In experiments on PbO (phase not stated) at ambient pressure, the band gap is 2.8 eV.
Task: estimate the DD-r2SCANH+SOC result for plumbous oxide (Pnma) (under an applied pressure of 1 GPa).
Answer: calculated band-gap energy 2.66 eV

Task: estimate the MACE-MPA-0 (machine-learned potential) result for NbTiFe (Imma) (remark: doubtful: it relaxed to a cell whose proportions differ from the given one's by over 8%).
Answer: atomic volume 15.1 A^3/atom

Q: What does r2SCAN+D3(BJ)-ATM give for BaSiTeO6 (P-6c2)?
A: The static dielectric constant is 8.7.

Task: estimate the DFT-PBEsol result for GaAg₃ (P6̄m2) (using the AuAg₃ cell parameters).
Answer: electrical resistivity at 300 K 5.8 μΩ·cm

Task: estimate the rev-vdW-DF2 result for SrPbHg₂O₂S₂ (P3m1).
Answer: electron band mass 0.25 m0

Task: estimate the AM05 result for YIr₂GeP (I4mm).
Answer: atomic volume 16.2 A^3/atom

Q: What does DFT-PBEsol give for CsAgTe (P6̄m2)?
A: The calculated lowest direct band-gap energy E_dir is 0.598 eV.

Q: What does DFT-r2SCAN give for MoPd₂ (I4/mmm)?
A: The average DOS within approximately ±0.2 eV of the Fermi level is 0.852 states/eV per atom, the mean Fermi velocity ⟨vF⟩ is 2.106 10⁵ m/s, the directionally averaged bare plasma frequency is 2.949 eV, the basal-plane Drude plasma energy ħω_p is 2.675 eV, the intraband plasma energy for polarisation parallel to the c axis is 3.431 eV and the orientation-averaged ρλ product is 17.43 10⁻¹⁶ Ω m².

Q: What does DFT-PBEsol give for MnPd₂Ga (Fm3̄m)?
A: The magnetization M is 1.01 μB per atom.

Task: estimate the DFT-PBEsol result for ordered Fr₃OI₀.₅Br₀.₅ (P6̄m2) (remark: without LO-TO splitting).
Answer: top zone-centre optical mode 302 cm-1

Task: estimate the DFT-r2SCAN result for NaCuS (P6₃/mmc).
Answer: atomic volume 17.7 A^3/atom

Task: estimate the rMS-RPBEl result for PdNi₂Tl (P4/mmm).
Answer: atomic volume 14.4 A^3/atom

Q: What does HISS give for Sc₆Co₂NiPt₃ (I4mm)?
A: The magnetization M is 0.15 μB per atom.

Q: What does r2SCAN+D3(BJ) give for HfMoWO₈ (P3m1)?
A: The atomic volume is 15.9 A^3/atom.

Q: What does DFT (LDA) give for Na₃CdF₆ (R3) (remark: doubtful: it includes the strain energy of another functional's geometry)?
A: The E_form is -2.39 eV per atom.

Q: What does DFT-r2SCAN give for NbTiGe (I4/mmm) (using the HfTiGe cell parameters)?
A: The lowest optical-branch frequency at the BZ center (negative for an imaginary mode) is 85.95 cm-1.

Task: estimate the DFT-PBEsol result for Cu₂SiS₃ (Cmc2₁) (uniaxial [100] strain of +2%).
Answer: static dielectric constant 10.8

Q: What does N12 give for AuBiS2 (R-3m)?
A: The lowest optical-branch frequency at the BZ center (negative for an imaginary mode) is 38.81 cm-1, the direction-averaged optical dielectric constant is 8.788 and the n∞ (orientational average) is 2.964.

Task: estimate the DFT-r2SCAN result for ordered AgGaSe₀.₅Te₁.₅ (C2).
Answer: lowest optical-branch frequency at the BZ center (negative for an imaginary mode) 28.35 cm-1

Task: estimate the DFT-PBEsol result for RuSn2 (I4/mcm).
Answer: electrical resistivity at 300 K 33.1 μΩ·cm

Task: estimate the r2SCAN+rVV10 result for RbIn₄I₅ (I4/m).
Answer: electron band mass 0.38 m0

Q: What does HISS+SOC give for MgCdCu (P4/nmm)?
A: The average DOS within approximately ±0.2 eV of the Fermi level is 0.192 states/eV per atom.

Q: What does DFT-HSE06 give for La₃Y₃InGa₂Ge₃ (C2) (+3% (001) biaxial strain, out-of-plane dimension fixed)?
A: The average DOS within approximately ±0.4 eV of the Fermi level is 0.589 states/eV per atom, the energy relative to the unstrained structure is 22.66 meV per atom and the mean in-plane stress (negative in compression) is 4.250 GPa.

Q: What does DFT (LDA) give for RbNaTiO3 (Cmcm)?
A: The atomic volume is 14.1 A^3/atom.

Q: What does LAK give for FrRb2Ag3Bi2 (R-3m)?
A: The atomic volume is 39.1 A^3/atom.

Q: What does r2SCAN-L give for NbTaV (Imma) (+4.5% [100]/[001] shear strain)?
A: The average DOS within approximately ±0.2 eV of the Fermi level is 1.332 states/eV per atom, the energy relative to the unstrained structure is 5.097 meV per atom and the shear stress τ is 2.164 GPa.

Task: estimate the DFT-HSE06 result for Lu₂OSeF₂ (R3̄m) (remark: without LO-TO splitting).
Answer: top zone-centre optical mode 547 cm-1

In experiments on NbN (Fm-3m), the plasma energy is 9.15 eV (film, Drude-Lorentz fit to a published dielectric function).
Task: estimate the DFT-r2SCAN result for niobium(III) nitride (Cm) (using the WN cell parameters).
Answer: average DOS within approximately ±0.2 eV of the Fermi level 0.265 states/eV per atom, mean Fermi velocity ⟨vF⟩ 3.447 10⁵ m/s, directionally averaged bare plasma frequency 2.890 eV and orientation-averaged ρλ product 23.84 10⁻¹⁶ Ω m²

Q: What does MS-PBEl give for titanium monoboride (P2₁/m)?
A: The average DOS within approximately ±0.4 eV of the Fermi level is 0.527 states/eV per atom.

Task: estimate the DFT-HSE06 result for Sr₂HfAlO₆ (Fm3̄m).
Answer: calculated band-gap energy 0.00 eV

Q: What does DFT-PBEsol give for Lu2Ru3Pt (R-3m) (on the lattice of La2Ru3Pt)?
A: The average DOS within approximately ±0.2 eV of the Fermi level is 0.858 states/eV per atom.

Q: What does DFT-r2SCAN give for Cu4Mg2SiGeS8 (Pm)?
A: The lowest optical-branch frequency at the BZ center (negative for an imaginary mode) is 60.18 cm-1.